DFT results

[DFT (PBEsol)] ordered YTa0.5Nb0.5O4 (space group C2), (010) biaxial strain, ε = +1.2%: mean atomic volume = 12.3 Å3/atom
[DFT (PBEsol)] SrH2GeO4 (space group I-42d): mean atomic volume = 11.2 Å3/atom
[MACE-MPA-0 (machine-learned potential)] Ni2CuSn (space group F-43m) (remark: without LO-TO splitting): highest-frequency Γ mode without LO–TO splitting = 201 cm⁻¹
[DFT-LDA] ZrPtGe (space group F-43m): mean atomic volume = 18.7 Å3/atom; vs experiment: ZrPtGe (Pnma): volume = 16.91 Å³/atom (295 K, diffraction)